First-principles data

Compound & Symmetry & Case & observed & Theory & Remark & Result \\
\hline
Ag2Ca3F8 & P2/m, no. 10 & (001) surface, 9.6 Å thick layer & - & hybrid DFT (HSE06) & - & calculated direct band gap 4.485 eV \\
Cu3Au-type Ir3V & - & - & - & r2SCAN+rVV10 & - & electronic DOS in a window of about ±0.4 eV centered on the Fermi energy 0.576 states/eV per atom \\
CaPd2Sb & Pnma, no. 62 & (110) surface, 7.8 Å thick layer & - & SCAN+rVV10 & - & electronic DOS in a window of about ±0.2 eV centered on the Fermi energy 0.548 states/eV per atom \\
ordered WSi1.5Ge0.5 & Amm2, no. 38 & - & - & DFT (r2SCAN) & doubtful: the cell and its end members may not have kept one structure & mixing enthalpy with respect to Cmcm WSi2 and Cmcm WGe2 27.31 meV atom⁻¹ \\
AsFO & P2_1, no. 4 & neutral As-site vacancy, calculated in a cell of 36 atoms & - & DSH & doubtful & calculated largest energy gap near the Fermi level 3.647 eV \\
Cs3FH2 & Immm, no. 71 & - & - & DFT (PBEsol) & - & V/N 28.8 Å3/atom \\
Y6CoCu5 & C2/m & Ni substituting for Cu (site 2 of 3), 1 in 10 & - & hybrid DFT (HSE06) & - & energy of substitution -0.19 eV \\
AlSiY & P31m, no. 157 & neutral O interstitial, calculated in a cell of 27 atoms & - & r2SCAN-L & - & electronic DOS in a window of about ±0.4 eV centered on the Fermi energy 0.400 states/eV per atom \\
BaAu4As2 & C2/m & (100) surface, 12.0 Å film & - & r2SCAN+SOC & - & E_surf 0.64 J/m2 \\
ordered Sn0.1875Si0.3125Ge0.5 & R3m, no. 160 & As at the Ge position (site 5 of 8), substitution level 1/24 & - & BEEF-vdW & - & electronic DOS in a window of about ±0.4 eV centered on the Fermi energy 0.137 states/eV per atom \\
Br2H4MnO2 & C2/m, no. 12 & neutral interstitial Mn, pure-element reservoirs, 36-atom supercell & - & hybrid DFT (HSE06) & not the ground state; doubtful: it includes the strain energy of another functional's geometry & energy of formation 1.24 eV \\
La4AgAu3Si4 & Imm2 & - & - & DFT (PBEsol) & - & formation energy from the elements -0.80 eV/atom \\
CoAg3Cu2 & C2/m & (100) surface, 16.4 Å film & - & EAM (force field) & - & E_surf 1.23 J/m2 \\
O6S2Sr & R3, no. 146 & atomically thin sheet, 1-layer & - & r2SCAN+D3(BJ) & - & calculated direct band gap 6.653 eV \\
ordered GaP0.8As0.2 & I-4m2, no. 119 & - & GaP0.8As0.2 (alloy, F-43m): band gap 2.2 eV (300 K) & DFT (r2SCAN) & - & calculated electronic band gap 1.74 eV \\
Ba3Bi4Li4 & C2/m, no. 12 & neutral interstitial Ba, calculated in a cell of 33 atoms & - & r2SCAN+SOC & - & electronic DOS in a window of about ±0.4 eV centered on the Fermi energy 0.114 states/eV per atom \\
Pt5NiCu6 & Immm & neutral Pt vacancy (site 3 of 3), 36-atom cell, from the pure elements & - & DFT (r2SCAN) & - & energy of formation 1.62 eV \\
S2Se2TiZr & P2/m, no. 10 & atomically thin sheet, number of layers: 2 & - & r2SCAN+D3(BJ) & - & ionization potential (IP) 5.81 eV \\
ilmenite-type CuO3V & R-3, no. 148 & Sb at the Cu position, substitution level 1/8 & - & DFT (PBEsol) & - & net spin magnetisation per cell 1.999 μ_B \\
GaNbZn & P4/nmm, no. 129 & (100) surface, 9.2 Å thick layer & - & HISS & - & calculated electronic band gap 0.00 eV \\
H6Li2O6Pt & P-3, no. 147 & atomically thin sheet, number of layers: 2 & - & DFT-LDA & - & ionization potential (IP) 4.55 eV \\
CsZnAs & C2/m & (010) surface, 8.3 Å film & - & HSE12s & - & calculated electronic band gap 1.40 eV \\
YZr2Ga & Cmcm & (110) surface, 8.3 Å film & - & hybrid DFT (HSE06) & - & electronic DOS in a window of about ±0.2 eV centered on the Fermi energy 0.733 states/eV per atom \\
In2N3Sc & P3m1, no. 156 & (11-20) surface, 5.2 Å thick layer & - & TASK & - & ionization potential (IP) 4.36 eV \\